Computed values

Formula & Space group & Case & Functional & Remark & Result & expt. \\
\hline
rhombohedral graphite (C) & - & 2D sheet, 3L & LDA & - & energy of cleavage 0.2 J m-2 & - \\
Al₅Ti₃ & Pmmm, no. 47 & neutral aluminum vacancy (V_Al) (site 2 of 4), 32-site supercell, μ_Al at the Al-rich limit & PBEsol & - & formation energy 2.0 eV & - \\
AlGa₃As₄ & I222, no. 23 & at a (100) biaxial strain of +0.5% & PBEsol & - & unit-cell parameter a 5.665 Å; b lattice parameter 5.717 Å; length of lattice vector c 11.44 Å & - \\
antifluorite K₂O(110) & Fm3̄m, no. 225 & 4.5-Å-thick slab & r2SCAN & - & conduction band minimum below the vacuum level 1.1 eV & - \\
SnPb₂Se₃ & P3̄m1, no. 164 & neutral tin vacancy (V_Sn), 24 atoms per supercell, pure elements as reference & r2SCAN & - & formation energy 1.5 eV & - \\
CuGaTi2O6 & R3 & Sn substituting for Ga, 1 in 4 & PBE & - & theoretical widest band gap in the vicinity of the Fermi level 0.536 eV; theoretical HOMO-LUMO energy gap ΔEHL 0.063 eV & - \\
Al₄TeSeS₂ & - & neutral sulfur vacancy (V_S) (site 2 of 2) in a sheet, 32-atom simulation cell & LAK & doubtful & ionization potential (IP) 5.6 eV & - \\
PdCoSi₂(100) & P2₁, no. 4 & 13.8-Å-thick slab & PBEsol & - & WF 4.7 eV & - \\
cubic SrCl₂(111) & - & 4.0-Å-thick slab & PBE & - & theoretical minimum direct band gap 4.966 eV & bulk SrCl2 (Fm-3m): band gap = 7.5 eV (Cl K and L2) \\
GaInSe₂ & P6₃mc, no. 186 & 2D sheet, 2L & PBE+D3(BJ) & - & energy of cleavage 0.3 J m-2 & - \\
BiSnSbTe₄ & R3m, no. 160 & 2D sheet, 1-layer-thick film & HSE03 & - & theoretical band gap 0.8 eV & - \\
dhcp Al(101̄1) & - & 7.8-Å-thick slab & MACE-MPA-0 (machine-learned potential) & - & γ_surf 0.8 J m-2 & Al (Fm-3m): mean surface energy = 0.98 J/m² \\